DFT results

crystal, space group, system, method, remark, result, experimental value
rhombohedral KNbO3, "R3m, No. 160", -, PW91, -, volume 13 Å³ per atom, KNbO3 (P4mm): volume 12.98 Å³/atom (diffraction)
α-Si2Sr, -, -, PET-OMAD-S (machine-learned potential), -, longitudinal speed of sound in a polycrystal 5.335 km/s; transverse speed of sound in a polycrystal 2.976 km/s; elastic Debye temperature 348.0 K, "Debye temperature 380 K (polycrystal, from elastic constants, quoted from Hashimoto et al.)"
CuH6Zr, "R-3m, No. 166", -, PBEsol, -, volume 6 Å³ per atom, -
zincblende Si0.5Ge0.5, -, -, HSE06, -, calculated smallest direct gap 2.240 eV, -
Cu2LiNaSe2, "P4mm, No. 99", +3% uniaxial deformation along [001], PBEsol, doubtful, longest distance from Li to its first shell of neighbours 3.466 Å, -
Al2Ga5InSb8, "Cm, No. 8", -, PBEsol, -, volume 29 Å³ per atom, -
ordered SnS0.25Se0.75, "Pm, No. 6", -, HSE06@PBE, -, calculated band gap 1.0 eV, "SnS0.25Se0.75 (alloy, Pnma): band gap 0.99 eV (77 K)"
ordered GaSe0.75S0.25, "P3m1, No. 156", -1.5% equibiaxial strain in (0001), r2SCAN+D3(BJ), -, lattice constant a 3.655 Å; lattice constant c 32.07 Å; density 4.905 g/cm³; mean distance to the nearest neighbour 2.408 Å; shortest distance from Se to its first shell of neighbours 2.428 Å; longest distance from Se to its first shell of neighbours 2.429 Å, -
CCu2OV6, "P4/mmm, No. 123", +3% equibiaxial strain in (001), PBE, doubtful, energy relative to the unstrained cell 21.72 meV/atom, -
Co3Mn, "R-3m, No. 166", "ε_biax = -1.5% in the (0001) plane, all other strains zero", PBE, -, calculated band gap 0.0 eV, -
ordered Sc0.5In0.5N, "P3m1, No. 156", -, r²SCAN, -, electron effective mass 0.22 electron masses, -
OZn, "F-43m, No. 216", -, PET-MAD-S 1.6 (machine-learned potential), -, bulk modulus 147 GPa, "OZn (wurtzite, P63mc): bulk modulus 142.6 GPa"
BiO3Sc, "P3m1, No. 156", -, rVV10, -, calculated band gap 1.3 eV, -
Ca2O4Sn, "Pbam, No. 55", "[001] axis strained by -1.5%, remaining dimensions unchanged", PBE+D3, -, "energy relative to the unstrained cell 2.364 meV/atom; uniaxial stress, positive in tension -3.796 GPa", -
GeN2OSi, "P21, No. 4", +2.4% equibiaxial strain in (001), HSE06@PBE, -, calculated band gap 5.0 eV, -
ordered Sn0.125Si0.875C, "P3m1, No. 156", +2.4% equibiaxial strain in (0001), PBEsol+D3(BJ), -, calculated smallest direct gap 2.532 eV, -
CGeSnZr, "P3m1, No. 156", -, PET-OMat-S (machine-learned potential), -, elastic constant C44 26.38 GPa; Poisson's ratio (Hill average) 0.328; longitudinal speed of sound in a polycrystal 4.629 km/s; transverse speed of sound in a polycrystal 2.343 km/s; elastic Debye temperature 287.2 K, -
SnGeO2, -, sheet, PBE0@PBE, doubtful, electron affinity 2.6 eV, -
SnGeSi, Cm, "+1.6% biaxial strain in the (001) plane, other dimensions held", PBE, -, calculated band gap 0.0 eV, -
Al6Re, "Cmcm, No. 63", "[100] axis strained by +2.4%, remaining dimensions unchanged", PET-OMAD-S (machine-learned potential), -, "energy relative to the unstrained cell 5.665 meV/atom; uniaxial stress, positive in tension 4.561 GPa", -
ordered AlP0.5As0.5, "R3m, No. 160", at 6 GPa, PBE0@PBE, -, calculated smallest direct gap 3.567 eV, -
antifluorite K2O, "Fm-3m, No. 225", -, PET-OMat-S (machine-learned potential), -, volume 23 Å³ per atom, volume 22.22 Å³/atom (diffraction)
MoS2, -, "nanosheet, fixed MoSe2 cell", Stillinger-Weber (force field), -, lowest optical phonon at the zone centre (negative if imaginary) 260.7 cm⁻¹, -
CdHg2S3, "C222, No. 21", -, MACE-MPA-0 (machine-learned potential), -, shear modulus (Hill average) 14.95 GPa; Young's modulus (Hill average) 40.74 GPa, -
KN3, "P4/mmm, No. 123", -, LDA, -, volume 16 Å³ per atom, KN3 (I4/mcm): volume 16.62 Å³/atom (diffraction)
wurtzite CdTe, P63mc, "+1% biaxial strain in the (0001) plane, other dimensions held", PBE0@PBE, -, calculated band gap 2.1 eV, "CdTe (P63mc): band gap 1.47 eV (film, UV-Vis absorption)"
NiO6Zn5, "P3m1, No. 156", -1% equibiaxial strain in (0001), CHGNet 0.3.0 (machine-learned potential), -, "energy relative to the unstrained cell 1.238 meV/atom; mean in-plane stress, positive in tension -1.621 GPa", -
Al3PAs2, Imm2, +2% uniaxial strain along [010], PBE0@PBE, -, calculated smallest direct gap 2.909 eV, -
CoCuSi2, "Pmc21, No. 26", +0.75% equibiaxial strain in (001), PET-OMAD-S (machine-learned potential), -, "energy relative to the unstrained cell 0.862 meV/atom; mean in-plane stress, positive in tension 1.509 GPa", -
ordered Sn0.75Ge0.25, "C2/c, No. 15", -3.6% equibiaxial strain in (001), MACE-MPA-0 (machine-learned potential), -, volume 25 Å³ per atom, -
HfO8TiZr2, "C222, No. 21", -2% uniaxial deformation along [100], PBEsol, -, "energy relative to the unstrained cell 2.121 meV/atom; uniaxial stress, positive in tension -2.462 GPa", -
MgN2Si, "R3m, No. 160", -1.5% equibiaxial strain in (0001), PET-OMat-S+D3(BJ) (machine-learned potential), -, "energy relative to the unstrained cell 6.084 meV/atom; mean in-plane stress, positive in tension -6.186 GPa", -